Calculated properties

monoclinic GaAlCs2S4 (C2, monoclinic), under biaxial strain of -1.2% in the (001) plane
functional: MS2
mean atomic volume: 31 Å³ per atom

orthorhombic Cd2Mg2SeTe3 (Fmm2, orthorhombic)
functional: PBEsol
mean atomic volume: 32 Å³ per atom

rhombohedral Zn3MgO4 (R3m, rhombohedral)
functional: LDA
mean atomic volume: 12 Å³ per atom

PdS (P63/mmc)
functional: PBEsol
mean atomic volume: 16 Å³ per atom
expt.: PdS (P42/m): volume = 17.07 Å³/atom (diffraction)

monoclinic Ru5Hf2N7 (C2/m, monoclinic)
functional: PET-OMAD-S (machine-learned potential)
mean atomic volume: 10 Å³ per atom

rhombohedral Ge3Si7 (R3m, rhombohedral), under biaxial strain of +3% in the (0001) plane
functional: PET-OMat-S (machine-learned potential)
mean atomic volume: 22 Å³ per atom

monoclinic Ni2ZrHfSi4 (Pm, monoclinic)
functional: PBEsol
mean atomic volume: 14 Å³ per atom

cubic Al4PN3 (P-43m, cubic)
functional: LDA
mean atomic volume: 12 Å³ per atom

trigonal ZnMgO2 (P3m1, trigonal)
functional: rigid-ion Morse (force field)
mean atomic volume: 12 Å³ per atom

3C-carborundum (F-43m, cubic)
functional: MEAM (force field)
mean atomic volume: 10 Å³ per atom
expt.: volume = 10.35 Å³/atom (diffraction)

ThGa (Pm-3m)
functional: PET-OMat-S (machine-learned potential)
mean atomic volume: 26 Å³ per atom
expt.: ThGa (Pnma): volume = 25.58 Å³/atom (diffraction)

Mg2F3Cl (R3m), at 2 GPa
functional: PBE
mean atomic volume: 13 Å³ per atom

RuSi2 (Fm-3m)
functional: PBEsol
mean atomic volume: 15 Å³ per atom

monoclinic Cd6S5Se (Cm, monoclinic), under biaxial strain of +1% in the (001) plane
functional: RPBE
mean atomic volume: 28 Å³ per atom

CaTiO2Se (Amm2), at 10 GPa
functional: WC
mean atomic volume: 14 Å³ per atom

cubic WHfEuLiO6 (F-43m, cubic)
functional: SevenNet-0 (machine-learned potential)
mean atomic volume: 13 Å³ per atom

tetragonal TiHf3S8 (I-42m, tetragonal)
functional: PBEsol
mean atomic volume: 20 Å³ per atom

cubic strontium hafnium oxide (Pm-3m, cubic), at 5 GPa
functional: r2SCAN
mean atomic volume: 14 Å³ per atom

Ag3VO4 (C2/c), +3% biaxial strain in the (001) plane
functional: PBE
mean atomic volume: 15 Å³ per atom
expt.: unstrained Ag3VO4 (C2/c): volume = 14.55 Å³/atom (153 K, diffraction)

rhombohedral BiFeO3 (bismuth iron oxide) (R3m, rhombohedral)
functional: PBE
mean atomic volume: 13 Å³ per atom
expt.: BiFeO3 (R3c): volume = 12.46 Å³/atom (298 K, diffraction)

tetragonal HgNi2Si (P4/mmm, tetragonal), at 12 GPa
functional: PET-OMat-S (machine-learned potential)
mean atomic volume: 13 Å³ per atom

cubic perovskite potassium trifluoronickelate
functional: PBE
mean atomic volume: 13 Å³ per atom

trigonal Ga4TeSe2S (P3m1, trigonal), P3m1-ordered, unlike-pair fraction 25%
functional: PET-OMAD-S+D3(BJ) (machine-learned potential)
mean atomic volume: 23 Å³ per atom

orthorhombic Ti3SrBa2O9 (Cmm2, orthorhombic)
functional: rigid-ion Morse (force field)
remark: doubtful
mean atomic volume: 13 Å³ per atom